DFT results

According to PET-OMAD-S (machine-learned potential), Nb4SnC3 (space group P63/mmc) has a Hill-averaged shear modulus G$_H$ of 102.2 GPa, an E$_{Hill}$ of 261.4 GPa, an elastic modulus C$_{11}$ of 332.4 GPa, an elastic modulus C$_{12}$ of 119.0 GPa, an elastic modulus C$_{13}$ of 143.1 GPa and an elastic modulus C$_{33}$ of 298.4 GPa.
According to HSE06 hybrid DFT, InGaAlSb$_3$ (space group Cm) (uniaxial strain ∥ [001]: +1.5%) has a calculated E$_g$ (direct) of 0.956 eV, an energy difference ΔE with respect to the unstrained lattice of 1.226 meV per atom and a longitudinal stress in uniaxial tension (+) or compression (−) of 0.862 GPa.
According to r2SCAN-L, Ni$_3$AlSn$_2$ (space group P4/mmm) (at 2.5 GPa) has a V/N of 14.3 Å³ per atom.
According to HSE06 hybrid DFT, Fe$_7$Pb$_7$F$_{34}$ (space group C2/m) (remark: not the ground state) has a V/N of 14.7 Å³ per atom. In experiments on Fe7Pb7F34 (C2/m), the volume is 14.24 Å³/atom (diffraction).
At the r2SCAN meta-GGA level, LuNi$_5$ (space group P6/mmm) shows an average DOS within approximately ±0.2 eV of the Fermi level of 0.736 states/eV per atom, a spin polarization near E$_F$ of -52.11 % and a largest local magnetic moment (spin contribution) of 0.456 μB.
At the HSE06 hybrid DFT level, InVO4 (space group Cmcm) (+3% biaxial strain in the (001) plane) shows a calculated energy gap of 4.68 eV.
According to DFT-LDA, C$_6$H$_4$BrNO (space group P2$_1$) (remark: doubtful: it relaxed to a cell whose proportions differ from the given one's by over 8%) has a V/N of 10.2 Å³ per atom. In the lab, it shows a volume of 11.84 Å³/atom (100 K, diffraction).
At the PET-MAD-S 1.6+D3(BJ) (machine-learned potential) level, epsilon-TeI$_4$ (uniaxial strain ∥ [001]: +1.5%) shows an energy difference ΔE with respect to the unstrained lattice of 0.470 meV per atom and a longitudinal stress in uniaxial tension (+) or compression (−) of 0.237 GPa.
According to optB86b-vdW, Zr$_5$Sn$_2$C$_3$ (space group R$\bar{3}$m) (remark: doubtful: it includes the strain energy of another functional's geometry) has a ΔH$_f$ of -0.94 eV atom⁻¹.
At the PET-OMat-S (machine-learned potential) level, Au (space group Fm-3m) (-1.2% uniaxial strain along [110]) shows an energy difference ΔE with respect to the unstrained lattice of 0.111 meV per atom and a longitudinal stress in uniaxial tension (+) or compression (−) of -0.222 GPa.
At the DFT (PBEsol) level, Zn3In2Se6 (space group R3) (+2.25% uniaxial strain along [11-20]) shows an electron effective mass of 0.10 m_e.
According to DFT (PBEsol), ZnAuSb (space group P6$_3$mc) (under biaxial strain of +3% in the (0001) plane) (remark: doubtful) has an energy difference ΔE with respect to the unstrained lattice of 4.190 meV per atom.
According to PET-OMat-S (machine-learned potential), ordered Co$_2$AlSi$_{1.5}$Ge$_{0.5}$ (space group Cm) (at 10 GPa) has a V/N of 12.1 Å³ per atom.
According to HSE06 hybrid DFT, Ir$_4$ZnGa$_3$ (space group R$\bar{3}$m) has a V/N of 13.7 Å³ per atom.
According to DFT (PBEsol), FeMg$_2$Al$_3$Ga$_3$ (space group P$\bar{6}$2m) has an average DOS within approximately ±0.2 eV of the Fermi level of 0.543 states/eV per atom.
At the DFT (PBEsol) level, Na$_3$ClI$_2$ (space group Imm2) shows a Hill-averaged shear modulus G$_H$ of 1.48 GPa, an E$_{Hill}$ of 4.28 GPa, a Poisson's ratio (Hill) of 0.443, a polycrystalline P-wave velocity of 2.358 km s⁻¹ and a transverse wave speed c$_T$ in a polycrystalline solid of 0.757 km s⁻¹.
At the HSE06 hybrid DFT level, HfSi (space group F$\bar{4}$3m) shows a calculated energy gap of 0.54 eV.
At the r2SCAN0 level, CH$_3$Cl$_3$Sn (space group Pnma) shows a calculated energy gap of 6.37 eV.
At the rigid-ion Morse (force field) level, Al$_2$ZrO$_5$ (space group Cmcm) shows a Hill-averaged shear modulus G$_H$ of 76.11 GPa, an E$_{Hill}$ of 202.7 GPa, a Poisson's ratio (Hill) of 0.331, a polycrystalline P-wave velocity of 8.509 km s⁻¹, a transverse wave speed c$_T$ in a polycrystalline solid of 4.273 km s⁻¹ and a Θ$_D$ (elastic) of 637.5 K.
At the sX-LDA level, C6H16Al2Cl4N2 (space group P-1) shows a calculated energy gap of 6.36 eV.
According to rev-vdW-DF2, orthorhombic GeTe (at 4 GPa) has a lowest photon energy hν with α ≥ 10 μm⁻¹ of 0.421 eV, a 589 nm reflectivity of 81.35 %, a refractive index n (λ = 193 nm) of 1.728 and an extinction coefficient κ (λ = 193 nm) of 2.209. In the lab, GeTe (R3m) at ambient pressure shows a refractive index of 6 (polycrystal, 298 K, zero-frequency limit, electronic part only).
At the revTPSS level, AuCu$_3$ (space group Pmm2) shows an average DOS within approximately ±0.2 eV of the Fermi level of 0.300 states/eV per atom and a mean Fermi velocity ⟨v$_F$⟩ of 9.268 10⁵ m/s.
At the DFT (PBEsol) level, Tl2MnF4 (space group I4/mmm) (on the lattice of Cs2MnF4) shows a net magnetic moment μ of 0.71 Bohr magnetons per atom.
At the HSE06 hybrid DFT level, RbZnAuTe2 (space group Cmme) (+2.4% biaxial strain in the (010) plane) shows a maximum first-shell bond length around gold of 2.599 angstrom and an ε$_⊥$ (normal to the (010) plane) of -1.968 %.
According to revTPSS, ordered Nb$_{0.8}$Ta$_{0.2}$C (space group I4/m) has an average DOS within approximately ±0.2 eV of the Fermi level of 0.362 states/eV per atom.
According to r2SCAN meta-GGA, SrBiFeZrO$_6$ (space group R3) (remark: not the ground state; doubtful) has a harmonic mean of the directional hole effective masses of 1.244 m_e.
At the DFT (PBEsol) level, LiTaO3 (space group R-3c) shows a calculated energy gap of 3.28 eV. In the lab, LiTaO3 (R3c) shows a band gap of 4.7 eV.
At the r2SCAN meta-GGA level, WCu3 (space group Fm-3m) shows a calculated energy gap of 0.00 eV.
At the DFT (PBEsol) level, Rh4AuMg3 (space group Cmmm) shows a V/N of 14.8 Å³ per atom.
According to DFT (PBEsol), MnCo$_6$Ga$_6$ (space group Immm) has a V/N of 12.8 Å³ per atom.
At the HSE06 hybrid DFT level, IrCo (space group Pm-3m) (remark: not the ground state) shows an average DOS within approximately ±0.2 eV of the Fermi level of 0.302 states/eV per atom, a spin polarization near E$_F$ of -64.14 %, a Hill-averaged shear modulus G$_H$ of 118.1 GPa, an E$_{Hill}$ of 307.2 GPa, an elastic modulus C$_{11}$ of 339.1 GPa and an elastic modulus C$_{12}$ of 215.2 GPa.
At the PET-OMat-S (machine-learned potential) level, Cu$_5$AgP (space group P4/mmm) ([110], [001] shear strain component = +4.5%) shows an energy difference ΔE with respect to the unstrained lattice of 2.695 meV per atom and a shearing stress (τ) of 1.421 GPa.